| crystal | symmetry | case | lab value | functional | volume per atom [A^3/atom] |
|---|---|---|---|---|---|
| VPd2Pt | P4/mmm | -0.8% biaxial strain in the (100) plane | - | HISS | 15 |
| TiIrZnCu | F-43m | - | - | r2SCAN+SOC | 14 |
| MgPtPdSi | F-43m | - | - | SevenNet-l3i5 (machine-learned potential) | 15 |
| rock-salt CdS | Fm-3m | - | CdS (F-43m): volume = 24.81 Å³/atom (diffraction) | mBEEF | 21 |
| PbZnSSe | P63mc | - | - | r2SCAN+rVV10 | 25 |
| Li2ZnSiTe4 | I-42m | - | - | PET-OMAD-S (machine-learned potential) | 28 |
| RhPt | P4/mmm | - | - | vdW-DF-cx | 14 |
| Mg2CdZnTe4 | Cm | -1.5% uniaxial strain along [010] | - | DFT-r2SCAN | 33 |
| Cs3AuCl2 | I4/mmm | - | - | revTPSS | 46 |
| CdSnO3 | P21/m | -2.25% uniaxial strain along [010] | - | MACE-MPA-0 (machine-learned potential) | 15 |
| Nb5Mn | Cmmm | - | - | r2SCAN-L | 17 |
| SrIr2O6 | P-31m | - | - | MS-B86bl | 14 |
| BaCuInSn2 | Imm2 | - | - | DFT-HSE06 | 27 |
| Hf2N2O | I4/mmm | - | - | PBEsol+U | 17 |
| LiTaIrAl | F-43m | at a pressure of 4 GPa | - | DFT (LDA) | 14 |
| GaAl2BP4 | Pmm2 | at a pressure of 3 GPa | - | DFT-r2SCAN | 18 |
| LaAlS2 | Pmn21 | - | - | mBEEF | 22 |
| CuNi2Co3 | P4/mmm | - | - | DFT-PBEsol | 11 |
| ordered Ta1.5Nb0.5HfC3 | P3m1 | - | - | DFT-PBEsol | 11 |
| K2InBr5 | C2 | - | - | MACE-MPA-0 (machine-learned potential) | 42 |
| LaAgTe2 | P-421m | - | - | MACE-MPA-0+D3(BJ) (machine-learned potential) | 32 |
| ordered CaAuAgSi1.5Ge0.5 | C2 | - | - | DFT-HSE06 | 19 |
| zincite (ZnO) | - | - | volume = 11.90 Å³/atom (293 K, diffraction) | DFT-r2SCAN | 12 |
| In3Al3P2Sb4 | P3m1 | at a pressure of 6 GPa | - | HISS | 26 |